First-principles data

Formula	Symmetry	Case	Theory	Remark	Result	expt.
rhombohedral antimony	R-3m	-	PBEsol	-	unit-cell edge length a 4.311 Å; lattice parameter c 11.02 Å; density 6.840 g/cm3; mean NN distance 2.922 Å; minimum interatomic distance 2.922 Å	a = 4.307, c = 11.273 Å (trigonal), density = 6.6 g/cm³ (293 K)
yttrium nitride	-	(001) slab, ~15 Å thick, outermost Y replaced by Sc	PBEsol	-	mean NN distance 2.270 Å; vertical distance between the top and bottom atoms 11.80 Å; minimum distance d_min from a substitution site to any atom in the rest of the slab 2.154 Å	-
gamma-GaSe	R3m	sheet, 4 layers	WC	-	calculated band-gap energy 1.0 eV	GaSe (R3m): band gap = 3.0 eV (film, doped, 2 layers, 77 K, Scanning tunnelling spectroscopy)
NaBiO2	C2/c	-	PBE	doubtful	total (electronic + ionic) dielectric constant 20	-
nickel(II) sulfide	-	two-dimensional structure	PBE	-	unit-cell edge length a 3.787 Å; mean NN distance 2.215 Å; vertical distance between the top and bottom atoms 2.300 Å; mean interatomic distance between nickel and its 4 nearest neighbouring atoms 2.215 Å	-
vacancy-ordered double perovskite cesium tin(IV) chloride	-	(111)-oriented surface, 18.6 Å thin film	revPBE	-	calculated smallest direct gap 2.801 eV	bulk Cs2SnCl6 (vacancy-ordered double perovskite, Fm-3m): band gap = 3.9 eV
Co2GaAl2	P3m1	(11-20)-oriented surface, 8.0 Å thin film	PBEsol	-	mean NN distance 2.388 Å; slab thickness between the outermost nuclei 6.159 Å; minimum interatomic distance 2.356 Å	-
GaAl5N6	Cm	neutral Ga interstitial, 36-atom cell	r2SCAN	-	largest single-site spin moment (m_max) 0.072 μ_B	-
Pt3CuAl4	R3	-	PBEsol	-	unit-cell edge length a 6.844 Å; lattice parameter c 8.389 Å	-
GaAl2N3	Cm	-	PBE0@PBE	-	calculated largest energy gap near the Fermi level 5.324 eV; calculated occupied-unoccupied gap 5.324 eV	GaAl2N3 (alloy, P63mc): band gap = 4.87 eV (film, optical transmittance and reflectance)
RhPt	R-3m	(11-20) surface, 8.2 Å film	PBEsol	-	electronic density of states near the Fermi level (within about 0.2 eV) 1.800 states/eV per atom	-
Y2Nb2N4SeS	P-6m2	carbon replacing nitrogen (3-fold site), 8.33% C doping	PBE	-	calculated occupied-unoccupied gap 0.000 eV	-
cesium peroxide	Immm	-	mBJ	-	calculated largest energy gap near the Fermi level 3.732 eV; calculated occupied-unoccupied gap 3.732 eV	-
InGaNAs	P3m1	(11-20)-oriented surface, 7.5 Å thin film	PBEsol	-	surface energy per unit area 0.5 J/m²	-
NbCoPb	F-43m	(110) surface, 8.5 Å film	LDA	-	workfunction 4.5 eV	-
LaYTa2O8	P2	neutral lanthanum self-interstitial, 24-atom supercell, referenced to the pure elements	MACE-MPA-0 (machine-learned potential)	-	defect formation enthalpy ΔHf 3.8 eV	-
TiGeSi	Fdd2	zinc replacing silicon, 1-in-12 replacement	PBEsol	-	energy of substitution 0.9 eV	-
PbP6	P-1	-	PBE+D3(BJ)	-	electronic density of states near the Fermi level (within about 0.4 eV) 0.346 states/eV per atom	-
SnPbSi3CGe4	Cm	(010)-oriented surface, 3.9 Å thin film	PW91	-	ionization potential (IP) 4.8 eV	-
Ni3In2Bi2	C2/m	-	PET-OMat-S (machine-learned potential)	-	cell volume per atom 20 A^3/atom	-
Zr3Cu4Si2	P31m	neutral silicon monovacancy, calculated in a cell of 27 atoms	PBE	-	electronic density of states near the Fermi level (within about 0.4 eV) 0.526 states/eV per atom	-
HfTi3O8	I-42m	-	PBE	doubtful: it includes the strain energy of another functional's geometry	enthalpy of formation -3.1 eV atom⁻¹	-
aluminum	-	neutral carbon interstitial, 36-atom supercell, referenced to the pure elements	PET-OMat-S (machine-learned potential)	-	defect formation enthalpy ΔHf 1.1 eV	-
PbSiAs2	R3m	two-dimensional structure, 1 layer thick	PBE+D3(BJ)	doubtful	ionization potential (IP) 3.8 eV	-
Ga4Se3S	P3m1	neutral gallium monovacancy (site 3 of 4), calculated in a cell of 32 atoms	PBE+D3(BJ)	doubtful: the moment doesn't fit the electron count, so bands are partly filled on this k-mesh	M_tot per cell 0.556 μ_B; largest single-site spin moment (m_max) 0.038 μ_B	-
Ge2TeSe	-	two-dimensional structure	PBE	-	conduction band minimum below the vacuum level 3.4 eV	-
Sc2Ge2Se5	P-3m1	-	LDA	-	single-crystal elastic constant C44 15.59 GPa	-
Cd3SSeTe	P3m1	neutral tellurium antisite on the sulfur site, 24-atom supercell, -1.5% in-plane biaxial strain, (0001)-oriented in the ordered crystal's frame	PBEsol	-	average outward movement of the atoms coordinating the defect site 0.202 Å; maximum change in position of a host atom 0.346 Å	-
Al3N2As	P3m1	(11-20)-oriented surface, 8.2 Å thin film	PBEsol	-	surface energy per unit area 0.6 J/m²	-
In5GaAs6	Cm	-	SevenNet-l3i5+D3(BJ) (machine-learned potential)	-	bulk elastic modulus 56 GPa	-
CoPtGeSi	P21	(001)-oriented surface, 16.5 Å thin film	PBEsol	-	mean NN distance 2.357 Å; slab thickness between the outermost nuclei 14.56 Å; minimum interatomic distance 2.291 Å	-
Ni2AuSn	Cmcm	(001) surface, 8.6 Å film	PBEsol	-	mean NN distance 2.578 Å; slab thickness between the outermost nuclei 6.922 Å; minimum interatomic distance 2.513 Å	-